DFT results

When burnt lime (at 3 GPa) is calculated with DFT (r2SCAN) (remark: without LO-TO splitting), the maximum zone-center phonon frequency (no LO-TO splitting) is 309 1/cm. Experiment gives CaO (Fm-3m) at ambient pressure a highest zone-centre phonon of 311 cm⁻¹.
We ran PBE+D3(BJ) on ordered VS0.5Se0.5Te (space group #156) and found that its net spin moment is 0.3 μB/atom.
When Ni2InSn (space group #99) (at 4 GPa) is calculated with DFT (r2SCAN), the computed energy band gap is 0.0 eV.
When ordered Mg0.25Cd0.75S0.5Se0.5 (space group #38) (+2.4% biaxial strain in the (010) plane) is calculated with SevenNet-0 (machine-learned potential), the strain energy E_s is 7.234 meV atom⁻¹ and the mean in-plane normal stress in the tension-positive convention is 1.795 GPa.
We ran PET-MAD-S 1.6 (machine-learned potential) on monoclinic HfO2 (space group P21/c) and found that its average volume per atom is 12 Å3/atom. In experiments on it, the volume is 11.53 Å³/atom (diffraction).
We ran DFT (PBE) on NbWO4 (space group #65) (-2.4% uniaxial strain along [100], other dimensions held) (remark: doubtful: the average over energy may be far from the value at the Fermi level itself, and can even change the other way) and found that its average DOS within approximately ±0.2 eV of the Fermi level is 0.480 states/eV per atom.
We ran CHGNet 0.3.0 (machine-learned potential) on B1 cadmium monosulfide and found that its VRH shear modulus G is 15.89 GPa, its Young's modulus (Voigt–Reuss–Hill average) is 44.52 GPa, its C11 is 102.0 GPa, its C12 is 61.88 GPa, its C44 is 13.57 GPa and its Voigt-Reuss-Hill Poisson ratio ν_VRH is 0.401. Measurements on CdS (P63mc) find a shear modulus of 15 GPa, a Young's modulus of 42 GPa and a Poisson's ratio of 0.364 (isotropic average of measured elastic constants).
When IrNi3Ge2Si2 (space group Pm) is calculated with DFT (PBE), the average volume per atom is 14 Å3/atom.
We ran GFN1-xTB (tight binding) on ZrTi5N6 (space group #12) (+2% biaxial strain in the (001) plane, other dimensions held) and found that its strain energy E_s is 12.46 meV atom⁻¹ and its mean in-plane normal stress in the tension-positive convention is 9.675 GPa.
We ran DFT (PBE) on InPb2VO6 (space group #38) and found that its computed direct band gap is 2.483 eV.
We ran PET-OMat-S+D3(BJ) (machine-learned potential) on Mg2CdO3 (space group #71) (+3% biaxial strain in the (001) plane, other dimensions held) and found that its strain energy E_s is 19.80 meV atom⁻¹ and its mean in-plane normal stress in the tension-positive convention is 9.088 GPa.
We ran MACE-MPA-0 (machine-learned potential) on HoAgTe2 (space group #141) and found that its average volume per atom is 30 Å3/atom.
We ran revTPSS on AuGa (space group #156) (remark: doubtful: it includes the strain energy of another functional's geometry) and found that its formation energy per atom is 0.0 eV atom⁻¹.
When GeSiO4 (space group P21) is calculated with PBE0@PBE, the computed energy band gap is 6.9 eV.
We ran MACE-MPA-0 (machine-learned potential) on MgCdZnO3 (space group #44) (-1.5% uniaxial strain along [100]) and found that its strain energy E_s is 0.960 meV atom⁻¹ and its uniaxial normal stress (compression negative) is -1.502 GPa.
When α-plumbous oxide (space group #129) is calculated with LDA (VWN), the hole conductivity effective mass (directional harmonic mean) is 2.562 m_e.